First-principles data

[DD-RSH-CAM with spin-orbit coupling] CdHfO3 (Pnma): calculated excess of the least direct gap over the band gap by DD-RSH-CAM = 0.00 eV
[r²SCAN] Rh7AsP3 (R3m, no. 160): bulk modulus = 199 GPa
[vdW-DF3-opt2] rock-salt PbSe (Fm-3m, no. 225): volume = 29.1 Å³/atom; vs observed: volume 28.45 Å³/atom (120 K, diffraction)
[r²SCAN] Zr2VAl3 (Cmcm), (001) surface: surface energy = 1.93 J/m2
[r²SCAN] CaAlCrO4 (P-1, no. 2): volume = 10.8 Å³/atom
[r²SCAN] KAgMgSnO4 (P2_1/m, no. 11): calculated band gap = 1.82 eV
[r²SCAN] Ca8W7TeO32 (P-4), neutral O vacancy: change of the net moment by a vacancy = 0.00 μB
[HSE06, as a correction to r2SCAN+rVV10] Cs2LiAlAsP (C2/m, no. 12), (001) facet: ionisation energy by HSE06 = 1.55 eV, electron affinity by HSE06 at the most stable face = -0.63 eV
[HSE06] orthorhombic-I ZrO2 (Pbca, no. 61): calculated band gap = 5.17 eV; vs observed: ZrO2 (P21/c): band gap 5.5 eV
[derived from HSE06, and from the study of self-trapping (r2SCAN+rVV10, with the carrier's self-interaction removed)] Sr2Ca3V3O13 (P1, no. 1): calculated band gap less the depth of the self-trapped hole's level = 1.50 eV
[r²SCAN] LiCu (Pm-3m): net moment = 0.00 μB/atom
[r²SCAN] La2Re2O (Fd-3m): calculated band gap = 0.00 eV
[r2SCAN+rVV10] Na2Se2 (P63/mmc): density = 3.45 g/cm³, energy above competing phases = -13 meV/atom, cohesive energy = 2.91 eV/atom; vs observed: density 3.35 g/cm³ (Li2O2 type)
[r²SCAN] Ba3OTe2 (Pnma, no. 62), (001) facet (remark: on (001), next to Ba and O): barrier to splitting gaseous H2 in r2SCAN = 0.17 eV, barrier to splitting adsorbed H2 in r2SCAN = 0.26 eV, transition-state energy for splitting H2 in r2SCAN = 0.17 eV, energy of H2's fragments side by side in r2SCAN = 0.06 eV
[PBEsol] PbHg2Sc3Hf3N5 (P3m1, no. 156): net moment = 0.00 μB/atom
[r2SCAN+rVV10] RbIr4GaAl2Ge (P4/nmm): energy of formation = -0.65 eV/atom